r²SCAN gives NaLi2Sc5W10Mo2 (P4mm) (remark: the magnetic order is undecided) a net moment of 0.00 μB/atom.

r²SCAN gives TiAsS2 (P-3m1) a shear modulus of 20 GPa and a Young's modulus of 49 GPa.

r²SCANh predicts that TiCuZn7Al7P8S8 (R3m) has a density of 3.28 g/cm³ and an energy above competing phases of 62 meV/atom.

r²SCAN gives MoAlB MAB phase (Cmcm) a shear modulus of 155 GPa and a Young's modulus of 378 GPa. Experimentally, it has a shear modulus of 151.2 GPa (layered orthorhombic MoAlB, ceramic, 300 K, resonant ultrasound spectroscopy) and a Young's modulus of 372.9 GPa (layered orthorhombic MoAlB, ceramic, 300 K, resonant ultrasound spectroscopy).

r²SCAN+rVV10 predicts that the (2-21) surface of Ba7Bi2Te4 (P1) has a surface energy of 0.56 J/m2.

r²SCAN+rVV10 gives Cu3TiTe4 (P-43m) a bulk modulus of 35 GPa.

r²SCAN+U+rVV10 gives Cs2Li2Ni3Mn2O6(AsO4)2 (P-1) a volume of 13.2 Å³/atom.

r²SCAN gives BaHfZrOs3PtAl2 (Pmmn) a density of 11.47 g/cm³, an energy above competing phases of 68 meV/atom, a cohesive energy of 6.36 eV/atom and a states at Fermi level of 0.39 per eV per atom.